r²SCAN+rVV10 shifted to the HSE06 gap predicts that C26H10N4S4 (No. 2) has a refractive index n (λ → ∞) of 2.50, a clamped-ion dielectric permittivity ε(∞) of 6.25, a zero-frequency electronic birefringence Δn(0) of 0.959, a birefringence at 589 nm of 1.379, an E_onset (direct absorption, α = 1/μm) of 0.96 eV and a theoretical absorption onset relative to the band gap of 0.03 eV. r2SCAN gives Ba2ZnSi3 (No. 69) a ΔHf of -0.5 eV atom⁻¹. r²SCAN+U+rVV10 predicts that IrVI6 (P-31m) has a Bader volume averaged over Ir sites of 18.1 Å3, a Bader volume averaged over V sites of 11.2 Å3 and a Bader volume averaged over I sites of 41.1 Å3. r²SCAN+rVV10 gives C4H17N8O4PS2 (No. 2) an O 2p electron count per atom (filled states) of 5.0, a mean energy of the filled oxygen 2p states measured from the valence band edge of -3.12 eV, a N 2p electron count per atom (filled states) of 3.8, a mean energy of the filled nitrogen 2p states measured from the valence band edge of -5.75 eV, a S 3p electron count per atom (filled states) of 4.4 and a mean energy of the filled sulfur 3p states measured from the valence band edge of -1.29 eV. r2SCAN gives SrNiGe (C2/m) a Ni–Ge nearest-neighbor distance of 2.29 angstrom and a Sr–Ni nearest-neighbor distance of 2.96 angstrom. r2SCAN gives Cu2TaGe (No. 123) a Drude plasma frequency of 4.77 eV, a Fermi-surface rms average of vF of 6.06 ×10⁵ m/s, a figure of merit ρ0λ of 13.6 ×10⁻¹⁶ Ω m², a smallest principal plasma frequency of 3.75 eV, a maximum plasma frequency of 5.20 eV and a resistivity scaling figure of merit ρλ for the best axis of 11.4 ×10⁻¹⁶ Ω m². r²SCAN+U gives K2AuPuO6 (No. 139) a Pu–O nearest-neighbor distance of 1.83 angstrom, an Au–O nearest-neighbor distance of 1.97 angstrom and a K–O nearest-neighbor distance of 2.91 angstrom. r2SCAN predicts that TiFeSi (No. 62) has an electric field gradient Vzz at Ti of 0.69 ×10²¹ V/m², a (Vxx − Vyy)/Vzz at the Ti site of 0.93, a magnitude of the Ti quadrupole coupling constant of 4.13 MHz, a position of the highest-frequency peak in the titanium NQR spectrum of 0.802 MHz, an electric field gradient Vzz at Fe of 2.18 ×10²¹ V/m² and a (Vxx − Vyy)/Vzz at the Fe site of 0.53. r2SCAN gives BiSnSbO6 (No. 149) a magnitude of the O quadrupole coupling constant of 5.79 MHz and a position of the highest-frequency peak in the oxygen NQR spectrum of 1.67 MHz. r²SCAN+U predicts that InUCl5 (C2/c) has a U–Cl nearest-neighbor distance of 2.57 angstrom and an In–Cl nearest-neighbor distance of 3.04 angstrom. In experiments on La2Pd2In (P4/mbm), the bulk modulus is 48 GPa (linear compressibilities under hydrostatic pressure). r2SCAN gives La2Pd2In (No. 127) a bulk elastic modulus of 75 GPa. r2SCAN predicts that tetragonal KN3 has an electron band mass of 1.20 m₀.